HSE06 run on monoclinic In2AgTe3I [Cm] finished: calculated Eg = 1.27 eV
DD-r²SCANH with spin-orbit coupling run on orthorhombic TaHfBiO6 [Pna21] finished: calculated Eg = 4.80 eV
HSE06 run on SnP2S6 [R3] finished: calculated Eg = 2.15 eV [expt.: band gap 2.3 eV (layered rhombohedral R3, single crystal, UV-Vis-NIR transmission)]
HSE06 run on tetragonal PaCI [P4/nmm] finished: calculated Eg = 1.71 eV
r²SCAN+rVV10 run on orthorhombic NbPSe [Immm] finished: calculated Eg = 0.00 eV
HSE06 run on RbTl2F7 [I4/mmm] finished: calculated Eg = 3.28 eV
PBE run on Nb6SiB3 [Amm2] finished: calculated Eg = 0.00 eV
GW (G₀W₀@HSE06) run on orthorhombic lithium orthotitanate [Cmcm] finished: calculated Eg = 8.16 eV
HSE06 run on t-sodium thiophosphate finished: calculated Eg = 3.33 eV [expt.: band gap 4.05 eV (powder, UV-vis diffuse reflectance)]
r2SCAN run on Sc3Zr3N2S4 [P3m1] finished: calculated Eg = 0.00 eV
r2SCAN run on SrNi5Sb3 [Cmcm] finished: calculated Eg = 0.00 eV
HSE06 run on rhombohedral LuCsS2 [R-3m] finished: calculated Eg = 2.98 eV
HSE06 run on tetragonal thorium nitride bromide [P4/nmm] finished: calculated Eg = 3.62 eV
HSE06 run on trigonal Mn5LuTe8 [P3m1] finished: calculated Eg = 0.29 eV
HSE06 run on orthorhombic ZnLi2O2 [Fdd2] finished: calculated Eg = 4.25 eV
r2SCAN run on beta-hafnium nitride bromide finished: calculated Eg = 2.19 eV
r2SCAN run on monoclinic Fe23Zr4Hf9 [C2/m] finished: calculated Eg = 0.00 eV
HSEsol run on Cu2CdZrTe4 [P-42m] finished: calculated Eg = 2.12 eV
PBE run on cubic Ni7Li [Fm-3m] finished: calculated Eg = 0.00 eV
PBE run on tetragonal Fe2SrGe2 [I4/mmm] finished: calculated Eg = 0.00 eV
HSE06 run on orthorhombic TaMgO3F [Amm2] finished: calculated Eg = 4.82 eV
HSE06 run on cubic cesium calcium chloride finished: calculated Eg = 6.85 eV
HSE06 run on tetragonal AlNaGe2As4 [I-4] finished: calculated Eg = 0.82 eV
HSE06 run on monoclinic CdNa2O2 [P21/c] finished: calculated Eg = 2.06 eV
HSEsol run on Cs2GeI2Br4 [Cmmm] finished: calculated Eg = 1.05 eV
GW (G₀W₀@r²SCAN) run on AgPa(BO3)2 [R-3], start: r²SCAN finished: calculated Eg = 5.49 eV
PBE run on tetragonal SnRu2Np2 [P4/mbm] finished: calculated Eg = 0.00 eV
r2SCAN run on tetragonal manganese distannide [I4/mcm] finished: calculated Eg = 0.00 eV
HSE06 run on orthorhombic Cr2CsF6 [Imma] finished: calculated Eg = 1.81 eV
r2SCAN run on hexagonal NbTa2N3 [P-62m] finished: calculated Eg = 0.00 eV
r²SCAN+U run on NiMn2MoO6 [R3] finished: calculated Eg = 0.94 eV
HSE06 run on Hf3Se2S4 [C2/m] finished: calculated Eg = 1.55 eV